* rock-salt CsCl in Fm-3m, (110) surface, 12.2 Å film: HSE06 computed min. direct gap 5.370 eV; vs experiment: bulk CsCl (CsCl type, Pm-3m): band gap = 8.3 eV (mostly low-temperature values)
* Ti in P6/mmm, (0001) surface, 12.1 Å film: PBE (remark: doubtful: it includes the strain energy of another functional's geometry) surface energy 1.84 J m-2; vs experiment: Ti (phase not stated): mean surface energy = 1.69 J/m² (at melting point)
* TiO2 in Pnma: Buckingham (force field) mean atomic volume 17.1 Å³/atom; vs experiment: TiO2 (P42/mnm): volume = 10.39 Å³/atom (300 K, diffraction)
* CuPt-ordered InGaSb2 in R3m, (11-20) surface, 4.5 Å film: PET-OMat-S (machine-learned potential) surface energy 0.32 J m-2
* Mg₄TeSSe₂ in I4̄2m, #121: PBE shear sound speed (polycrystalline) 2.296 km/s, elastic Debye temperature θD 251.8 K
* Al₂NP(112̄0) surface in R3̄m, #166, film thickness 9.4 Å: PBEsol mean nearest-neighbour distance 2.027 Å, film thickness measured between the outermost atomic centers 9.948 Å, shortest nearest-neighbor distance 1.892 Å
* In2AlAs3 in I-4m2, Hg substituting for Al, 1 in 5: LDA computed energy gap between occupied and unoccupied states 0.000 eV
* ordered GeS₀.₅Se₀.₅ in Pmc2₁, #26, ultrathin sheet, 3-layer-thick film: LDA (remark: doubtful) electron affinity 3.77 eV
* Na4SnO4 in P-1, neutral O vacancy (site 3 of 4), 36-atom cell: B3LYP computed largest energy gap near the Fermi level 2.713 eV, computed energy gap between occupied and unoccupied states 2.713 eV
* Hf₂ZrC₃ in P3̄m1, #164, neutral Zr vacancy, 24-site supercell, all Δμ = 0 relative to the elemental phases: PBEsol formation energy 9.65 eV
* CoTi in Pm3̄m, #221: PBE (remark: doubtful) density of states within about 0.2 eV of the Fermi energy 1.368 states/eV per atom, ⟨vF⟩ 3.229 10⁵ m/s
* Si in P-1: PBEsol computed energy gap between occupied and unoccupied states 0.161 eV
* GaS in P6̄m2, #187, ultrathin sheet, 1 layer thick: PBE+D3(BJ) CBM effective mass 0.53 m_e
* CsRbPt3S4 in Fmm2, (110) surface, 5.5 Å film: r2SCAN computed band gap 0.43 eV
* IrCu(110) surface in P4/mmm, #123, film thickness 11.3 Å: r2SCAN density of states within about 0.2 eV of the Fermi energy 1.627 states/eV per atom
* W₂MoSi₆(110) surface in Fmmm, #69, film thickness 5.9 Å: PBEsol density of states within about 0.2 eV of the Fermi energy 0.546 states/eV per atom
* GeSiO4 in I41md, (110) surface, 6.5 Å film: r²SCAN+rVV10 IP 8.90 eV
* DyFe2Ge2 in I4/mmm, (100) surface, 4.0 Å film: MACE-MPA-0 (machine-learned potential) surface energy 1.43 J m-2
* YAl₃N₄(112̄0) surface in P3m1, #156, film thickness 6.5 Å: PBE electron affinity 2.39 eV
* ordered NiGe₀.₅Si₀.₅ in Pmc2₁, #26, Co-on-Si substitution, dopant: Co, 25%: PBE lattice parameter a 3.267 Å, cell parameter along the b axis 5.873 Å, unit cell dimension c 5.394 Å, avg. dopant–NN distance (8 neighbors) 2.560 Å, per-atom volume change ΔV/V0 -0.293 %
* AuAlGa(110) surface in F4̄3m, #216, film thickness 10.6 Å: r²SCAN+D3(BJ) computed band gap 0.00 eV
* HfO₂(010) surface in Pca2₁, #29, film thickness 5.1 Å: HSE06@PBE computed band gap 5.17 eV; vs experiment: bulk HfO2 (phase not stated): band gap = 5.78 eV
* In2SeS, Cl substituting for Se in a sheet, 1 in 9: PBE lattice parameter a 4.007 Å, out-of-plane distance between the outermost atoms 5.294 Å, avg. dopant–NN distance (3 neighbors) 2.732 Å, change in the in-plane area per atom 0.901 %
* Sc2O3 in P-3m1: RPBE computed band gap 3.45 eV; vs experiment: Sc2O3 (Ia-3): band gap = 5.7 eV